Relaxed structures from a DFT study of interstitial Pd in Ga2O3 (R-3c)

They can include metastable forms and reference structures, such as a clean host or a free molecule. Learned potentials proposed many of the starting structures, and made any amorphous part.

A periodic cell (Ga32O48Pd, charge -1, net moment 1 μB), relaxed in DD-RSH-CAM with forces of up to 0.14 eV/Å left:
81
Lattice="-4.9855 -8.6352 0 -9.971 0 0 -4.9855 -2.8784 -8.9624" pbc="T T T"
Ga -14.962 -8.639 -8.666
Ga -12.438 -4.322 -8.676
Ga -9.97 -8.624 -8.569
Ga -7.446 -4.296 -8.614
O -6.505 -5.87 -7.985
O -14.175 -7.062 -7.866
O -14.175 -4.441 -7.908
O -6.766 -2.623 -7.949
O -8.984 -10.07 -7.796
O -14.009 -10.05 -7.827
O -16.694 -8.775 -7.835
O -11.712 -8.713 -7.818
O -9.208 -7.056 -7.812
O -11.458 -5.741 -7.835
O -9.188 -4.421 -7.804
O -11.715 -2.751 -7.829
Ga -12.451 -7.167 -6.988
Ga -7.478 -7.213 -6.995
Ga -5.014 -2.863 -7.039
Ga -9.988 -2.847 -7.01
Ga -14.96 -5.778 -6.659
Ga -12.47 -10.03 -6.464
Ga -17.468 -10.08 -6.392
Ga -9.988 -5.744 -6.413
O -6.117 -4.144 -6.224
O -15.74 -10.193 -5.59
O -10.744 -10.187 -5.586
O -13.229 -8.493 -5.594
O -8.256 -8.513 -5.578
O -15.958 -7.249 -5.636
O -10.945 -7.194 -5.598
O -13.166 -5.888 -5.616
O -8.269 -5.913 -5.588
O -10.73 -4.173 -5.592
O -13.468 -2.884 -5.581
O -8.521 -2.787 -5.619
Ga -7.589 -4.233 -4.924
Ga -14.961 -8.63 -4.767
Ga -9.993 -8.615 -4.765
Ga -12.454 -4.301 -4.728
Pd -5.422 -5.106 -4.462
Ga -12.458 -7.183 -4.18
Ga -9.982 -2.842 -4.179
Ga -7.515 -7.208 -4.145
Ga -4.956 -2.773 -4.088
O -11.483 -8.63 -3.353
O -9.258 -7.323 -3.353
O -11.678 -5.633 -3.361
O -8.981 -4.305 -3.406
O -6.484 -8.638 -3.349
O -14.157 -7.363 -3.308
O -6.741 -2.963 -3.322
O -11.645 -2.949 -3.327
O -9.214 -1.298 -3.349
O -4.208 -1.25 -3.329
O -3.802 -4.187 -3.207
O -6.871 -5.877 -2.983
Ga -9.958 -5.742 -2.547
Ga -7.482 -1.417 -2.524
Ga -2.475 -1.417 -2.495
Ga -4.932 -5.83 -2.301
Ga -7.458 -4.334 -1.969
Ga -14.935 -8.645 -1.944
Ga -9.973 -8.611 -1.932
Ga -12.428 -4.286 -1.886
O -10.698 -4.452 -1.153
O -13.196 -8.771 -1.106
O -8.236 -8.736 -1.139
O -10.74 -7.069 -1.106
O -8.505 -5.734 -1.06
O -5.721 -4.44 -1.064
O -8.219 -2.764 -1.132
O -3.227 -2.699 -1.073
O -10.936 -1.415 -1.107
O -5.941 -1.427 -1.092
O -5.662 -7.102 -1.012
O -13.406 -5.748 -1.039
Ga -9.954 -2.875 -0.384
Ga -12.447 -7.208 -0.257
Ga -7.479 -7.172 -0.337
Ga -4.956 -2.863 -0.273

A periodic cell (Ga32O48Pd, charge +4), relaxed in HSE06 with forces of up to 0.16 eV/Å left:
81
Lattice="-4.9855 -8.6352 0 -9.971 0 0 -4.9855 -2.8784 -8.9624" pbc="T T T"
Ga -14.937 -8.656 -8.603
Ga -9.948 -8.623 -8.603
Ga -12.473 -4.318 -8.603
O -13.923 -10.113 -7.765
O -8.957 -10.036 -7.813
O -16.654 -8.803 -7.813
O -11.696 -8.793 -7.796
O -14.213 -7.054 -7.797
O -9.195 -7.017 -7.764
O -11.447 -5.746 -7.799
O -6.638 -5.689 -7.803
O -14.24 -4.468 -7.764
O -9.066 -4.355 -7.801
O -6.696 -2.914 -7.801
O -11.743 -2.753 -7.812
Ga -7.453 -7.295 -7.04
Ga -12.452 -7.199 -6.98
Ga -10.05 -2.845 -7.039
Ga -4.897 -2.821 -7.038
Ga -7.465 -4.318 -6.707
Ga -17.437 -10.077 -6.387
Ga -12.44 -9.981 -6.356
Ga -14.866 -5.819 -6.357
Ga -10.048 -5.799 -6.357
O -10.715 -10.258 -5.588
O -15.674 -10.221 -5.585
O -13.226 -8.479 -5.565
O -8.225 -8.481 -5.585
O -15.968 -7.174 -5.589
O -10.96 -7.23 -5.564
O -13.171 -5.894 -5.564
O -10.673 -4.168 -5.59
O -13.458 -2.898 -5.583
O -8.247 -5.729 -5.532
O -5.858 -4.295 -5.532
O -8.295 -2.94 -5.529
Ga -14.941 -8.621 -4.762
Ga -9.976 -8.643 -4.762
Ga -12.44 -4.333 -4.763
Pd -7.467 -4.321 -4.313
Ga -7.475 -7.249 -4.154
Ga -4.924 -2.861 -4.15
Ga -10 -2.849 -4.153
Ga -12.452 -7.199 -4.115
O -6.454 -8.644 -3.387
O -9.203 -7.289 -3.366
O -4.025 -4.34 -3.366
O -11.718 -3.032 -3.387
O -9.173 -1.329 -3.364
O -4.226 -1.279 -3.385
O -11.471 -8.652 -3.329
O -14.199 -7.321 -3.327
O -11.685 -5.621 -3.328
O -6.766 -5.702 -3.17
O -9.012 -4.237 -3.169
O -6.621 -3.024 -3.169
Ga -2.48 -1.44 -2.744
Ga -9.987 -5.799 -2.462
Ga -4.927 -5.765 -2.463
Ga -7.488 -1.4 -2.463
Ga -14.934 -8.622 -1.933
Ga -9.98 -8.638 -1.934
Ga -12.443 -4.339 -1.934
Ga -7.469 -4.323 -1.591
O -8.197 -8.707 -1.208
O -3.31 -2.767 -1.208
O -10.899 -1.498 -1.208
O -13.223 -8.776 -1.077
O -10.704 -7.082 -1.078
O -5.737 -7.099 -1.059
O -13.431 -5.745 -1.077
O -10.733 -4.434 -1.062
O -5.929 -1.434 -1.059
O -8.48 -5.766 -1.015
O -5.712 -4.48 -1.018
O -8.208 -2.723 -1.017
Ga -12.452 -7.199 -0.298
Ga -7.47 -7.194 -0.268
Ga -9.95 -2.883 -0.271
Ga -4.983 -2.892 -0.271
Ga -2.484 -1.448 -0.151

A periodic cell (Ga32O48Pd, charge +3, atomic moments summing to 0.9 μB), relaxed in HSE06:
81
Lattice="-4.9855 -8.6352 0 -9.971 0 0 -4.9855 -2.8784 -8.9624" pbc="T T T"
Ga -9.972 -8.664 -8.682
Ga -12.472 -4.31 -8.679
Ga -7.451 -4.305 -8.691
Ga -14.948 -8.619 -8.429
O -9.144 -7.074 -7.963
O -9.232 -4.37 -7.954
O -11.499 -5.803 -7.933
O -13.938 -10.055 -7.798
O -8.983 -10.075 -7.834
O -16.695 -8.793 -7.794
O -11.673 -8.738 -7.8
O -14.198 -7.038 -7.792
O -6.497 -5.74 -7.837
O -14.182 -4.451 -7.841
O -11.699 -2.786 -7.799
O -6.726 -2.744 -7.842
Ga -12.472 -7.19 -7.019
Ga -7.444 -7.203 -7.047
Ga -4.979 -2.884 -7.044
Ga -9.95 -2.841 -7.043
Ga -9.92 -5.75 -6.88
Ga -17.457 -10.078 -6.407
Ga -12.451 -10.079 -6.411
Ga -14.934 -5.751 -6.414
O -8.204 -5.807 -5.71
O -15.703 -10.231 -5.602
O -10.738 -10.236 -5.598
O -13.19 -8.496 -5.585
O -8.229 -8.479 -5.587
O -15.925 -7.201 -5.605
O -10.825 -7.175 -5.599
O -13.182 -5.908 -5.568
O -10.77 -4.309 -5.584
O -5.691 -4.187 -5.611
O -13.457 -2.851 -5.589
O -8.487 -2.895 -5.591
Ga -9.95 -8.733 -4.797
Ga -14.946 -8.641 -4.782
Ga -12.561 -4.286 -4.768
Ga -7.393 -4.269 -4.833
Pd -9.97 -5.758 -4.481
Ga -7.38 -7.231 -4.193
Ga -4.994 -2.875 -4.179
Ga -9.991 -2.784 -4.165
Ga -12.547 -7.248 -4.129
O -6.483 -8.665 -3.372
O -11.453 -8.621 -3.37
O -14.249 -7.33 -3.35
O -9.17 -7.207 -3.377
O -6.758 -5.608 -3.393
O -9.116 -4.342 -3.362
O -4.015 -4.316 -3.356
O -11.712 -3.037 -3.374
O -6.751 -3.02 -3.377
O -9.203 -1.28 -3.363
O -4.237 -1.286 -3.359
O -11.737 -5.71 -3.251
Ga -7.489 -1.437 -2.55
Ga -2.483 -1.439 -2.555
Ga -5.006 -5.765 -2.547
Ga -10.02 -5.766 -2.081
Ga -9.991 -8.676 -1.918
Ga -14.961 -8.633 -1.918
Ga -12.496 -4.313 -1.915
Ga -7.469 -4.327 -1.943
O -8.242 -8.731 -1.162
O -5.743 -4.479 -1.17
O -8.267 -2.779 -1.161
O -3.246 -2.724 -1.167
O -6.003 -1.461 -1.163
O -13.214 -8.772 -1.119
O -5.759 -7.065 -1.12
O -13.443 -5.777 -1.125
O -10.957 -1.441 -1.127
O -10.709 -7.147 -1.008
O -8.442 -5.714 -1.028
O -10.796 -4.442 -0.999
Ga -4.993 -2.898 -0.533
Ga -12.489 -7.211 -0.271
Ga -7.469 -7.206 -0.282
Ga -9.968 -2.852 -0.279

A periodic cell (Ga32O48Pd, charge +2, atomic moments summing to 1.9 μB), relaxed in HSE06:
81
Lattice="-4.9855 -8.6352 0 -9.971 0 0 -4.9855 -2.8784 -8.9624" pbc="T T T"
Ga -9.988 -8.657 -8.682
Ga -12.49 -4.304 -8.681
Ga -7.47 -4.312 -8.681
Ga -14.967 -8.634 -8.443
O -9.174 -7.07 -7.942
O -11.524 -5.802 -7.941
O -9.248 -4.395 -7.94
O -13.971 -10.08 -7.794
O -9.005 -10.067 -7.834
O -16.716 -8.774 -7.793
O -11.705 -8.767 -7.832
O -14.214 -7.048 -7.792
O -6.512 -5.745 -7.832
O -14.202 -4.447 -7.833
O -11.729 -2.757 -7.831
O -6.739 -2.755 -7.833
Ga -12.478 -7.213 -7.02
Ga -7.473 -7.192 -7.021
Ga -9.995 -2.865 -7.021
Ga -4.997 -2.879 -7.034
Ga -9.98 -5.755 -6.842
Ga -17.472 -10.066 -6.408
Ga -12.478 -10.091 -6.408
Ga -14.954 -5.753 -6.407
O -10.92 -7.256 -5.67
O -8.217 -5.822 -5.674
O -10.813 -4.2 -5.672
O -15.726 -10.207 -5.593
O -10.757 -10.239 -5.6
O -13.232 -8.512 -5.594
O -8.252 -8.479 -5.581
O -15.948 -7.196 -5.592
O -13.202 -5.9 -5.581
O -5.717 -4.192 -5.599
O -8.494 -2.898 -5.58
O -13.475 -2.847 -5.598
Ga -9.98 -8.719 -4.795
Ga -14.968 -8.637 -4.777
Ga -12.549 -4.28 -4.795
Ga -7.42 -4.276 -4.795
Pd -9.982 -5.758 -4.478
Ga -12.545 -7.241 -4.162
Ga -7.417 -7.237 -4.161
Ga -4.997 -2.879 -4.179
Ga -9.985 -2.797 -4.161
O -6.49 -8.669 -3.358
O -11.471 -8.618 -3.377
O -14.249 -7.325 -3.358
O -6.763 -5.616 -3.376
O -4.018 -4.321 -3.365
O -11.713 -3.037 -3.375
O -6.733 -3.005 -3.363
O -9.208 -1.277 -3.356
O -4.239 -1.31 -3.363
O -9.152 -7.318 -3.285
O -11.748 -5.694 -3.283
O -9.045 -4.26 -3.286
Ga -5.011 -5.763 -2.55
Ga -2.493 -1.45 -2.549
Ga -7.487 -1.426 -2.549
Ga -9.985 -5.761 -2.115
Ga -9.97 -8.651 -1.935
Ga -14.968 -8.637 -1.922
Ga -12.492 -4.324 -1.935
Ga -7.487 -4.303 -1.936
O -5.751 -4.468 -1.165
O -3.249 -2.742 -1.164
O -5.994 -1.437 -1.162
O -13.225 -8.761 -1.123
O -8.236 -8.759 -1.126
O -5.764 -7.07 -1.124
O -13.453 -5.771 -1.124
O -8.26 -2.75 -1.125
O -10.96 -1.449 -1.122
O -10.717 -7.121 -1.017
O -8.441 -5.715 -1.015
O -10.792 -4.447 -1.014
Ga -4.999 -2.883 -0.513
Ga -12.495 -7.204 -0.275
Ga -7.475 -7.212 -0.275
Ga -9.978 -2.859 -0.275

A periodic cell (Ga32O48Pd, charge +1, atomic moments summing to 1 μB), relaxed in HSE06:
81
Lattice="-4.9855 -8.6352 0 -9.971 0 0 -4.9855 -2.8784 -8.9624" pbc="T T T"
Ga -9.994 -8.663 -8.67
Ga -12.473 -4.308 -8.668
Ga -7.466 -4.309 -8.682
Ga -14.945 -8.624 -8.482
O -9.171 -7.074 -7.94
O -11.483 -5.784 -7.905
O -6.461 -5.744 -7.886
O -9.237 -4.391 -7.927
O -13.971 -10.08 -7.804
O -9.006 -10.076 -7.823
O -16.697 -8.777 -7.81
O -11.715 -8.769 -7.844
O -14.179 -7.05 -7.798
O -14.182 -4.443 -7.829
O -6.73 -2.755 -7.836
O -11.727 -2.75 -7.834
Ga -7.431 -7.188 -7.058
Ga -12.449 -7.205 -6.998
Ga -9.996 -2.865 -7.011
Ga -4.99 -2.886 -7.022
Ga -9.899 -5.758 -6.783
Ga -17.47 -10.074 -6.401
Ga -12.472 -10.085 -6.41
Ga -14.935 -5.756 -6.411
O -8.056 -5.84 -5.797
O -10.948 -7.282 -5.664
O -15.722 -10.196 -5.598
O -10.749 -10.23 -5.599
O -13.225 -8.518 -5.583
O -8.245 -8.489 -5.601
O -15.899 -7.215 -5.609
O -13.196 -5.894 -5.565
O -5.707 -4.189 -5.61
O -10.816 -4.146 -5.644
O -13.464 -2.856 -5.583
O -8.482 -2.896 -5.594
Ga -9.972 -8.7 -4.785
Ga -14.955 -8.642 -4.774
Ga -7.429 -4.298 -4.819
Ga -12.535 -4.29 -4.742
Pd -9.979 -5.758 -4.478
Ga -7.43 -7.227 -4.215
Ga -5.01 -2.875 -4.182
Ga -9.993 -2.816 -4.17
Ga -12.535 -7.218 -4.137
O -6.501 -8.661 -3.373
O -11.484 -8.621 -3.362
O -6.77 -5.623 -3.392
O -11.719 -3.027 -3.356
O -6.74 -2.998 -3.373
O -9.216 -1.286 -3.357
O -4.244 -1.321 -3.358
O -9.148 -7.372 -3.312
O -14.258 -7.327 -3.346
O -4.066 -4.302 -3.347
O -9.017 -4.233 -3.291
O -11.908 -5.676 -3.162
Ga -2.495 -1.442 -2.555
Ga -5.031 -5.76 -2.546
Ga -7.493 -1.431 -2.546
Ga -10.069 -5.759 -2.174
Ga -7.517 -4.312 -1.958
Ga -9.969 -8.652 -1.944
Ga -14.975 -8.63 -1.934
Ga -12.535 -4.328 -1.899
O -5.787 -4.467 -1.159
O -5.994 -1.436 -1.153
O -13.235 -8.762 -1.121
O -8.238 -8.767 -1.122
O -5.784 -7.073 -1.128
O -13.504 -5.772 -1.071
O -8.484 -5.733 -1.051
O -8.25 -2.747 -1.113
O -3.268 -2.74 -1.147
O -10.96 -1.44 -1.134
O -10.729 -7.126 -1.03
O -10.795 -4.442 -1.016
Ga -5.021 -2.893 -0.474
Ga -12.5 -7.207 -0.273
Ga -7.493 -7.208 -0.288
Ga -9.971 -2.853 -0.286

A periodic cell (Ga32O48Pd), relaxed in HSE06:
81
Lattice="-4.9855 -8.6352 0 -9.971 0 0 -4.9855 -2.8784 -8.9624" pbc="T T T"
Ga -14.963 -8.641 -8.663
Ga -12.44 -4.322 -8.671
Ga -7.453 -4.299 -8.618
Ga -9.967 -8.622 -8.548
O -6.504 -5.864 -7.98
O -14.159 -7.067 -7.884
O -14.184 -4.438 -7.908
O -6.759 -2.641 -7.936
O -14.003 -10.05 -7.829
O -8.981 -10.07 -7.787
O -16.691 -8.776 -7.834
O -11.709 -8.721 -7.811
O -9.208 -7.051 -7.802
O -11.46 -5.74 -7.839
O -9.189 -4.422 -7.802
O -11.723 -2.756 -7.817
Ga -5.016 -2.864 -7.06
Ga -12.444 -7.167 -6.997
Ga -7.475 -7.215 -7.006
Ga -9.988 -2.847 -7.019
Ga -14.949 -5.799 -6.669
Ga -17.477 -10.085 -6.382
Ga -12.468 -10.03 -6.449
Ga -9.979 -5.739 -6.405
O -6.115 -4.129 -6.182
O -15.752 -10.196 -5.584
O -10.741 -10.191 -5.577
O -13.23 -8.488 -5.587
O -8.257 -8.512 -5.578
O -15.952 -7.251 -5.643
O -10.947 -7.184 -5.594
O -13.176 -5.878 -5.624
O -8.252 -5.899 -5.571
O -10.728 -4.174 -5.586
O -13.497 -2.903 -5.564
O -8.521 -2.779 -5.611
Ga -7.608 -4.224 -4.904
Ga -14.963 -8.633 -4.774
Ga -9.994 -8.607 -4.771
Ga -12.45 -4.307 -4.739
Pd -5.422 -5.088 -4.494
Ga -12.463 -7.183 -4.172
Ga -9.991 -2.84 -4.169
Ga -7.508 -7.212 -4.148
Ga -4.956 -2.757 -4.098
O -11.483 -8.63 -3.355
O -6.48 -8.634 -3.351
O -9.248 -7.315 -3.354
O -11.693 -5.626 -3.358
O -8.972 -4.303 -3.399
O -6.727 -2.982 -3.356
O -14.164 -7.336 -3.303
O -11.668 -2.963 -3.33
O -9.208 -1.297 -3.35
O -4.204 -1.25 -3.331
O -3.856 -4.199 -3.211
O -6.825 -5.857 -3.008
Ga -9.961 -5.744 -2.552
Ga -7.474 -1.423 -2.535
Ga -2.475 -1.415 -2.502
Ga -4.928 -5.832 -2.287
Ga -7.458 -4.337 -1.951
Ga -14.933 -8.646 -1.933
Ga -9.971 -8.612 -1.922
Ga -12.433 -4.287 -1.883
O -10.697 -4.454 -1.159
O -13.197 -8.767 -1.106
O -8.234 -8.741 -1.133
O -10.74 -7.069 -1.109
O -8.492 -5.74 -1.074
O -5.723 -4.442 -1.067
O -8.211 -2.761 -1.147
O -3.233 -2.709 -1.081
O -10.938 -1.42 -1.114
O -5.944 -1.434 -1.106
O -5.663 -7.108 -1.001
O -13.404 -5.739 -1.034
Ga -9.952 -2.876 -0.403
Ga -12.445 -7.209 -0.262
Ga -7.48 -7.176 -0.332
Ga -4.959 -2.863 -0.278

A periodic cell (Ga32O48Pd, charge -2), relaxed in HSE06 with forces of up to 0.29 eV/Å left:
81
Lattice="-4.9855 -8.6352 0 -9.971 0 0 -4.9855 -2.8784 -8.9624" pbc="T T T"
Ga -10.015 -8.656 -8.656
Ga -12.475 -4.315 -8.662
Ga -14.952 -8.631 -8.555
Ga -7.538 -4.466 -8.423
O -16.182 -5.862 -8.06
O -9.493 -4.285 -8.089
O -9.223 -7.113 -7.909
O -11.518 -5.79 -7.854
O -13.988 -10.081 -7.813
O -9.017 -10.064 -7.826
O -16.704 -8.765 -7.791
O -11.715 -8.816 -7.813
O -14.094 -7.117 -7.831
O -14.141 -4.392 -7.813
O -6.745 -2.816 -7.797
O -11.772 -2.732 -7.811
Ga -12.434 -7.234 -6.98
Ga -7.448 -7.17 -7.019
Ga -4.976 -2.877 -7.013
Ga -10.038 -2.831 -6.993
Ga -9.955 -5.729 -6.719
O -7.92 -5.34 -6.708
Ga -14.888 -5.77 -6.547
Ga -17.49 -10.052 -6.376
Ga -12.471 -10.052 -6.397
O -15.752 -10.169 -5.577
O -10.737 -10.216 -5.586
O -13.275 -8.518 -5.59
O -8.274 -8.494 -5.618
O -11.015 -7.265 -5.592
O -15.93 -7.145 -5.635
O -13.222 -5.88 -5.581
O -5.643 -4.202 -5.614
O -10.802 -4.117 -5.6
O -13.453 -2.854 -5.562
O -8.504 -2.804 -5.601
Ga -7.426 -4.339 -5.108
Ga -15.001 -8.602 -4.774
Ga -12.497 -4.309 -4.761
Ga -9.965 -8.642 -4.711
Pd -9.253 -5.63 -4.567
Ga -12.471 -7.22 -4.184
Ga -5.007 -2.895 -4.165
Ga -7.456 -7.102 -4.103
Ga -9.978 -2.86 -4.132
O -11.542 -8.674 -3.376
O -6.519 -8.604 -3.372
O -6.751 -3.028 -3.396
O -9.225 -1.278 -3.37
O -14.2 -7.331 -3.35
O -11.753 -5.658 -3.314
O -4.007 -4.314 -3.328
O -11.744 -3 -3.33
O -4.232 -1.38 -3.325
O -6.608 -5.674 -3.16
O -9.296 -7.516 -3.147
O -9.211 -4.088 -2.914
Ga -7.498 -1.468 -2.572
Ga -4.92 -5.776 -2.486
Ga -2.486 -1.415 -2.475
Ga -10.053 -5.832 -2.314
Ga -7.488 -4.357 -2.02
Ga -14.947 -8.637 -1.934
Ga -12.478 -4.314 -1.934
Ga -9.975 -8.697 -1.84
O -10.91 -1.453 -1.204
O -6.031 -1.474 -1.19
O -13.226 -8.753 -1.116
O -8.211 -8.827 -1.079
O -13.455 -5.773 -1.109
O -8.465 -5.805 -1.065
O -5.772 -4.447 -1.086
O -3.239 -2.774 -1.059
O -8.185 -2.734 -1.069
O -10.766 -7.139 -1.007
O -5.735 -7.129 -1.034
O -10.815 -4.563 -1.026
Ga -9.948 -2.921 -0.485
Ga -5.023 -2.882 -0.415
Ga -7.492 -7.269 -0.278
Ga -12.502 -7.209 -0.244

A periodic cell (Ga32O48Pd, charge -1, atomic moments summing to 0.9 μB), relaxed in HSE06:
81
Lattice="-4.9855 -8.6352 0 -9.971 0 0 -4.9855 -2.8784 -8.9624" pbc="T T T"
Ga -14.964 -8.638 -8.658
Ga -12.436 -4.322 -8.669
Ga -9.969 -8.622 -8.558
Ga -7.444 -4.295 -8.603
O -6.508 -5.879 -7.995
O -6.762 -2.62 -7.954
O -14.169 -7.063 -7.871
O -14.176 -4.436 -7.911
O -14.009 -10.051 -7.829
O -8.982 -10.068 -7.794
O -16.692 -8.774 -7.832
O -11.713 -8.712 -7.82
O -9.208 -7.054 -7.81
O -11.458 -5.739 -7.834
O -9.186 -4.42 -7.8
O -11.714 -2.753 -7.826
Ga -12.449 -7.168 -6.995
Ga -7.48 -7.213 -7.002
Ga -5.011 -2.862 -7.047
Ga -9.986 -2.848 -7.017
Ga -14.955 -5.78 -6.66
Ga -12.469 -10.033 -6.46
Ga -17.467 -10.081 -6.383
Ga -9.989 -5.742 -6.404
O -6.13 -4.143 -6.234
O -15.74 -10.193 -5.588
O -10.746 -10.188 -5.588
O -13.228 -8.495 -5.594
O -8.257 -8.515 -5.579
O -15.955 -7.252 -5.638
O -10.943 -7.195 -5.598
O -13.166 -5.886 -5.617
O -8.27 -5.914 -5.586
O -10.732 -4.173 -5.59
O -13.469 -2.887 -5.584
O -8.519 -2.785 -5.613
Ga -7.592 -4.236 -4.915
Ga -14.958 -8.631 -4.772
Ga -9.994 -8.619 -4.774
Ga -12.457 -4.299 -4.733
Pd -5.432 -5.105 -4.467
Ga -12.456 -7.182 -4.174
Ga -9.982 -2.843 -4.17
Ga -7.515 -7.209 -4.146
Ga -4.966 -2.781 -4.091
O -11.483 -8.63 -3.354
O -6.485 -8.637 -3.352
O -9.259 -7.323 -3.356
O -11.679 -5.633 -3.359
O -8.984 -4.306 -3.401
O -14.153 -7.366 -3.308
O -6.747 -2.96 -3.321
O -11.646 -2.948 -3.326
O -9.213 -1.3 -3.347
O -4.21 -1.256 -3.334
O -3.806 -4.184 -3.204
O -6.875 -5.881 -2.976
Ga -9.957 -5.744 -2.554
Ga -7.482 -1.413 -2.528
Ga -2.478 -1.417 -2.504
Ga -4.924 -5.828 -2.304
Ga -7.458 -4.33 -1.962
Ga -14.936 -8.645 -1.936
Ga -9.973 -8.612 -1.925
Ga -12.426 -4.284 -1.876
O -10.697 -4.454 -1.155
O -13.197 -8.768 -1.105
O -8.235 -8.736 -1.14
O -10.742 -7.07 -1.108
O -8.505 -5.73 -1.058
O -5.723 -4.437 -1.062
O -8.216 -2.763 -1.131
O -3.227 -2.697 -1.072
O -10.937 -1.414 -1.106
O -5.938 -1.426 -1.091
O -5.656 -7.104 -1.006
O -13.401 -5.743 -1.032
Ga -7.479 -7.168 -0.35
Ga -9.953 -2.874 -0.397
Ga -12.447 -7.209 -0.262
Ga -4.955 -2.861 -0.279

A periodic cell (Ga32O48Pd, charge +4), relaxed in DD-RSH-CAM with forces of up to 0.35 eV/Å left:
81
Lattice="-4.9855 -8.6352 0 -9.971 0 0 -4.9855 -2.8784 -8.9624" pbc="T T T"
Ga -14.938 -8.653 -8.61
Ga -9.95 -8.625 -8.609
Ga -12.469 -4.319 -8.609
O -13.925 -10.11 -7.769
O -8.956 -10.038 -7.816
O -16.654 -8.802 -7.815
O -11.697 -8.792 -7.796
O -14.211 -7.052 -7.798
O -9.194 -7.02 -7.768
O -11.445 -5.749 -7.798
O -6.636 -5.686 -7.797
O -14.235 -4.465 -7.766
O -9.061 -4.355 -7.794
O -6.698 -2.915 -7.793
O -11.74 -2.753 -7.815
Ga -7.454 -7.296 -7.039
Ga -12.452 -7.199 -6.972
Ga -10.049 -2.844 -7.038
Ga -4.895 -2.82 -7.037
Ga -7.465 -4.32 -6.709
Ga -17.436 -10.078 -6.398
Ga -12.439 -9.983 -6.362
Ga -14.868 -5.82 -6.362
Ga -10.049 -5.8 -6.363
O -10.714 -10.256 -5.589
O -15.673 -10.224 -5.587
O -13.226 -8.484 -5.563
O -8.224 -8.482 -5.588
O -15.969 -7.176 -5.592
O -10.961 -7.229 -5.562
O -13.175 -5.895 -5.562
O -10.677 -4.17 -5.592
O -13.461 -2.897 -5.586
O -8.247 -5.724 -5.534
O -5.867 -4.299 -5.533
O -8.292 -2.947 -5.532
Ga -14.943 -8.624 -4.759
Ga -9.973 -8.643 -4.759
Ga -12.443 -4.33 -4.759
Pd -7.468 -4.323 -4.299
Ga -7.476 -7.249 -4.158
Ga -9.999 -2.852 -4.157
Ga -4.927 -2.861 -4.154
Ga -12.453 -7.2 -4.121
O -6.455 -8.644 -3.387
O -9.203 -7.291 -3.362
O -4.024 -4.338 -3.362
O -11.717 -3.028 -3.388
O -9.175 -1.33 -3.36
O -4.223 -1.282 -3.385
O -11.468 -8.652 -3.327
O -14.199 -7.321 -3.325
O -11.687 -5.62 -3.327
O -6.765 -5.705 -3.171
O -9.017 -4.24 -3.171
O -6.622 -3.021 -3.171
Ga -2.478 -1.439 -2.741
Ga -9.99 -5.801 -2.458
Ga -4.926 -5.764 -2.458
Ga -7.488 -1.397 -2.458
Ga -14.933 -8.621 -1.938
Ga -9.979 -8.639 -1.939
Ga -12.441 -4.337 -1.939
Ga -7.469 -4.323 -1.601
O -8.201 -8.708 -1.198
O -3.301 -2.768 -1.197
O -10.9 -1.491 -1.198
O -13.221 -8.776 -1.08
O -10.706 -7.081 -1.083
O -5.738 -7.099 -1.059
O -13.432 -5.743 -1.08
O -10.732 -4.432 -1.06
O -5.927 -1.435 -1.059
O -8.48 -5.763 -1.014
O -5.716 -4.478 -1.016
O -8.205 -2.726 -1.015
Ga -12.452 -7.198 -0.297
Ga -7.473 -7.191 -0.266
Ga -9.946 -2.879 -0.268
Ga -4.98 -2.894 -0.269
Ga -2.484 -1.445 -0.145

A periodic cell (Ga32O48Pd, charge +3, atomic moments summing to 0.9 μB), relaxed in DD-RSH-CAM:
81
Lattice="-4.9855 -8.6352 0 -9.971 0 0 -4.9855 -2.8784 -8.9624" pbc="T T T"
Ga -9.972 -8.664 -8.683
Ga -12.472 -4.311 -8.678
Ga -7.452 -4.307 -8.691
Ga -14.946 -8.618 -8.432
O -9.149 -7.072 -7.959
O -11.495 -5.803 -7.932
O -9.231 -4.373 -7.948
O -13.937 -10.056 -7.799
O -8.979 -10.077 -7.834
O -16.693 -8.79 -7.794
O -11.677 -8.736 -7.804
O -14.197 -7.037 -7.792
O -6.495 -5.743 -7.838
O -14.184 -4.45 -7.841
O -11.696 -2.785 -7.801
O -6.726 -2.742 -7.844
Ga -12.472 -7.188 -7.015
Ga -7.446 -7.203 -7.041
Ga -4.98 -2.883 -7.038
Ga -9.948 -2.84 -7.04
Ga -9.92 -5.751 -6.881
Ga -17.455 -10.079 -6.414
Ga -12.45 -10.078 -6.42
Ga -14.935 -5.751 -6.421
O -8.21 -5.807 -5.704
O -15.702 -10.231 -5.602
O -10.738 -10.235 -5.599
O -13.189 -8.496 -5.586
O -8.227 -8.483 -5.586
O -15.927 -7.2 -5.606
O -10.819 -7.168 -5.598
O -13.184 -5.909 -5.568
O -10.765 -4.318 -5.58
O -5.695 -4.187 -5.613
O -13.459 -2.853 -5.592
O -8.488 -2.893 -5.591
Ga -9.95 -8.733 -4.794
Ga -14.946 -8.639 -4.778
Ga -12.561 -4.285 -4.766
Ga -7.394 -4.269 -4.83
Pd -9.97 -5.758 -4.481
Ga -7.379 -7.231 -4.195
Ga -4.995 -2.877 -4.183
Ga -9.991 -2.784 -4.167
Ga -12.546 -7.248 -4.132
O -6.482 -8.663 -3.37
O -11.453 -8.624 -3.37
O -9.175 -7.198 -3.381
O -6.756 -5.608 -3.394
O -9.122 -4.348 -3.364
O -4.013 -4.317 -3.356
O -11.714 -3.033 -3.375
O -6.752 -3.02 -3.376
O -9.203 -1.281 -3.362
O -4.238 -1.285 -3.359
O -14.246 -7.329 -3.348
O -11.73 -5.709 -3.257
Ga -5.006 -5.765 -2.54
Ga -7.491 -1.438 -2.541
Ga -2.485 -1.438 -2.547
Ga -10.021 -5.766 -2.08
Ga -9.993 -8.677 -1.921
Ga -14.96 -8.633 -1.923
Ga -12.494 -4.313 -1.921
Ga -7.468 -4.328 -1.947
O -8.245 -8.731 -1.16
O -5.743 -4.479 -1.17
O -8.263 -2.781 -1.158
O -3.248 -2.727 -1.168
O -6.004 -1.461 -1.162
O -13.215 -8.774 -1.117
O -5.756 -7.067 -1.12
O -13.445 -5.774 -1.124
O -10.961 -1.439 -1.127
O -10.71 -7.144 -1.013
O -8.446 -5.714 -1.03
O -10.791 -4.444 -1.003
Ga -4.995 -2.899 -0.529
Ga -12.488 -7.21 -0.27
Ga -7.468 -7.206 -0.283
Ga -9.969 -2.852 -0.279
